{"compound": "Ba2CaC6O6N6", "space_group": "R-3, #148", "system": "gap: HSE06, wavelength: 193, period: 100, width: 30, height: 150", "method": "an index that was given by hand", "remark": "with an index that was given by hand", "wire-grid extinction ratio (ER) at λ = 193 nm [dB]": 15.3, "TM transmittance of the wire-grid polarizer at 193 nm [%]": 42, "index of refraction of the film at 193 nm": 2.39, "thin-film extinction coefficient (k) at λ = 193 nm": 0.48}
{"compound": "Sc2N", "space_group": "R-3m, #166", "method": "r2SCAN meta-GGA", "volumetric mass density [g/cm3]": 3.60, "cohesive energy (E_coh) [eV per atom]": 5.70, "DOS at E_F [per eV per atom]": 0.744}
{"compound": "Magnéli phase V3O5", "space_group": "P2/c, #13", "measured": "formation enthalpy -1933 kJ/mol (298 K)", "method": "r²SCAN+U", "ΔH_f [eV per atom]": -2.5}
{"compound": "wurtz-stannite Cu2ZnSiS4", "method": "DFT-LDA", "TDDFT reflectance at 58.4 nm [%]": 9.4, "TDDFT reflectance at 30.4 nm [%]": 0.27, "attenuation length at a wavelength of 58.4 nm from time-dependent DFT [nm]": 15.5, "attenuation length at a wavelength of 30.4 nm from time-dependent DFT [nm]": 52.1}
{"compound": "V2AlB6", "space_group": "P6/mmm, #191", "system": "(0001) facet", "method": "r2SCAN meta-GGA", "specific surface energy [J/m^2]": 2.6}
{"compound": "AgAl3As2Te2", "space_group": "Cm", "method": "r²SCAN, of the electrons alone, at long wavelengths", "linear birefringence": 0.098, "refractive index (RI)": 2.916}
{"compound": "Hf2AgN", "space_group": "P6_3/mmc, #194", "system": "temperature: 300", "method": "Boltzmann equation in the hybrid HSE06", "mean relative phonon linewidth at 300 K (BTE, HSE06) [%]": 0.93, "fractional contribution of the wave-like channel to κ_ph at T = 300 K (BTE, HSE06 force constants) [%]": 0.69}
{"compound": "Ca2ZrN2", "space_group": "P-3m1, #164", "method": "anisotropic Eliashberg theory in PBEsol", "anisotropic Eliashberg T_c [K]": 0.0}
{"compound": "SmNi2Sb2", "space_group": "P4/nmm, #129", "method": "r²SCAN+rVV10, with independent particles", "thin-film extinction coefficient (k) at λ = 193 nm": 2.39, "index of refraction of the film at 193 nm": 1.61, "layer thickness d (OD = 3, λ = 193 nm) [nm]": 45}
{"compound": "Mg2BN2Br", "space_group": "C2/c, #15", "method": "r2SCAN meta-GGA", "LTC in the direction of easiest heat flow at 300 K from the phonon Boltzmann equation at the r2SCAN level [W/(m K)]": 4.78}
{"compound": "PbLa2S4", "space_group": "I-42d, #122", "method": "HSE06 hybrid DFT", "computed direct band gap [eV]": 3.08}
{"compound": "Ta2Te9", "space_group": "P-1, #2", "method": "r²SCAN's bands fitted to HSE06's (with spin-orbit coupling)", "SOC-included HSE06 gap of the input bands [eV]": 0.79}
{"compound": "Y16Mg3Ni4Al", "space_group": "R3m, #160", "method": "r2SCAN meta-GGA", "volumetric mass density [g/cm3]": 4.60, "formation energy with respect to competing phases [meV atom⁻¹]": -1, "cohesive energy (E_coh) [eV per atom]": 4.11, "DOS at E_F [per eV per atom]": 1.05}
{"compound": "Sr6Y2Al4O15", "space_group": "C2", "method": "r²SCANh", "electronic contribution to the dielectric constant": 3.14, "frequency of the softest optical mode at the Brillouin-zone center [cm-1]": 59, "maximum phonon frequency ω_max at Γ (with NAC) [cm-1]": 937}
{"compound": "CuIn2PS2", "space_group": "I-4m2, #119", "method": "r2SCAN meta-GGA", "electronic dielectric permittivity ε_el (r2SCAN meta-GGA)": 10.10}
{"compound": "Ba2Ag2Sn", "space_group": "Immm, #71", "method": "r2SCAN meta-GGA", "ΔH_f [eV per atom]": -0.5}
{"compound": "GdSF", "space_group": "P4/nmm", "measured": "band gap 2.53 eV (optical absorption edge)", "method": "HSE06 hybrid DFT", "computed direct band gap [eV]": 2.24}
{"compound": "BaSn2P2", "space_group": "R-3m", "method": "r2SCAN meta-GGA", "lightest principal electron mass [mₑ]": 0.24, "heaviest principal electron mass [mₑ]": 0.96, "electron density-of-states effective mass [mₑ]": 0.88, "vertical energy gap from the conduction band edge to the next band up [eV]": 0.98, "minimum CB to CB+1 separation ΔE_min around the CBM [eV]": 0.58, "splitting between the spin-up and spin-down conduction band minima [eV]": 0.00}
{"compound": "ZrMoN2", "space_group": "P63/mmc", "system": "temperature: 300, grain: 20", "method": "Boltzmann equation in r²SCAN+rVV10", "remark": "without scattering by electrons; metallic, and in good metals electrons carry most of the heat; the lattice part leaves out scattering by electrons, so may be too high", "average lattice thermal conductivity at 300 K from the Boltzmann transport equation with r2SCAN [W/(m K)]": 26.47, "lattice thermal conductivity along the least conductive direction at 300 K (BTE, r2SCAN) [W/(m K)]": 13.41, "r2SCAN Boltzmann-transport lattice thermal conductivity anisotropy (highest/lowest direction) at 300 K": 2.46, "direction-averaged lattice thermal conductivity κ_L for 20 nm grains at 300 K from dispersion-corrected r2SCAN [W/(m K)]": 9.75}
{"compound": "θ-Ni2Si", "system": "(10-12) facet, no spin", "measured": "Ni2Si (Pnma): work function 4.94 eV", "method": "r2SCAN meta-GGA", "WF [eV]": 5.0}
{"compound": "Y2BeO4", "space_group": "Pnma, #62", "method": "HSE06 hybrid DFT", "computed band gap [eV]": 5.8}
{"compound": "Ag2Cu2O3", "space_group": "I4_1/amd, #141", "measured": "volume 13.22 Å³/atom (diffraction)", "method": "r²SCAN+U", "atomic volume [Å³ per atom]": 13}
{"compound": "SrWN3", "space_group": "P2_1/c, #14", "method": "r²SCAN+rVV10", "ΔH_f [eV per atom]": -0.8}
{"compound": "Li3In2", "space_group": "R-3m, #166", "measured": "formation enthalpy -130.5 kJ/mol (298 K, solution calorimetry in liquid tin)", "method": "r2SCAN meta-GGA", "ΔH_f [eV per atom]": -0.4}